Simulation summary

Fe3GaAs2 in R-3m / r²SCAN / mass density 7.19 g/cc / formation energy ΔE_cp relative to the most competing phases 228 meV atom⁻¹ / cohesion energy 3.73 eV atom⁻¹ / total density of states (TDOS) at E_F 0.49 per eV per atom
YBi2SbTe6 in P21/c / r2SCAN+rVV10 / mean atomic volume 34.7 A^3/atom
ZrSn2O6 in R-3m / r2SCAN+rVV10 / enthalpy of formation -2.33 eV atom⁻¹
CsInO2 in Pbca / r²SCAN / enthalpy of formation -1.68 eV atom⁻¹
MnZnAl2 in P4/mmm / r²SCAN / mean atomic volume 14.5 A^3/atom
FeZn in P4/mmm / r²SCAN / B_0 139 GPa
CuFeRu2O6 in C2/m / r2SCAN+U / mass density 6.31 g/cc / formation energy ΔE_cp relative to the most competing phases 43 meV atom⁻¹ / total density of states (TDOS) at E_F 0.17 per eV per atom
ZrFeP in P-62m, j: 0.41, double counting: fixed, bands: pbesol, kelvin: 600 / PBEsol+DMFT at 600 K with J = 0.41 eV and a fixed double counting / DMFT magnetic-ion character of the band-edge states (lesser of the two edge values, 0 if there is no gap or a broad band defines it) 0.00 %
BaGeO2 in R-3m / r²SCAN / mean atomic volume 21.4 A^3/atom
Pd8Pb in I4/mmm / r²SCAN / G-modulus 37 GPa / Young modulus 104 GPa
MnO (manganese monoxide) in P63/mmc / r2SCAN+U / mean atomic volume 11.0 A^3/atom; vs lab value: MnO (Fm-3m): volume 10.96 Å³/atom (diffraction)
NaMn3CrSe5 in Ama2 / r²SCAN / G-modulus 32 GPa / Young modulus 82 GPa
GeSb2O7 in C2/c / r2SCAN+rVV10 / enthalpy of formation -1.59 eV atom⁻¹
LaMg3As3 in Pnnm / r2SCAN+rVV10 / enthalpy of formation -1.06 eV atom⁻¹
LaGaTe3 in Pmn21 / r2SCAN+rVV10 / net spin moment 0.00 μB per atom
Al3MoSi2O10 in Pm / HSE / calculated band-gap energy 3.50 eV